Calculated properties

Crystal, Symmetry, Case, Theory, Result, expt.
KLaZr2O6, I-42m, "-3.6% biaxial strain in (001), no Poisson relaxation", LAK, hole mass (harmonic mean over directions) 1.288 m_e, -
Ni4TiGeO8, F-43m, (111) in-plane biaxial strain of +2.25%, rigid-ion Morse (force field), "energy relative to the unstrained cell 11.12 meV/atom; mean in-plane stress, positive in tension 7.349 GPa", -
HoNi4P2, P42/mnm, -, DFT (PBE), volume 13 Å³/atom, -
pyrite-type iridium disulphide, -, -, PBE+D3(BJ), volume 15 Å³/atom, IrS2 (Pnma): volume = 16.54 Å³/atom (diffraction)
CdI2-type hafnium(IV) selenide, -, under uniaxial strain of +0.8% in the [11-20] direction, HSE06@PBE, computed band gap 1.0 eV, "unstrained HfSe2 (CdI2-type layered hexagonal, P-3m1): band gap = 1.22 eV (single crystal, 300 K, optical absorption)"
Al2PAs, Cm, under uniaxial strain of -0.5% in the [100] direction, GFN1-xTB (tight binding), "energy relative to the unstrained cell 0.181 meV/atom; uniaxial stress, positive in tension -0.538 GPa", -
InCu3O2, R-3m, -, DFT (PBEsol), volume 15 Å³/atom, -
Cu2OSe, P-6m2, -, MACE-MPA-0 (machine-learned potential), formation energy -0.2 eV/atom, -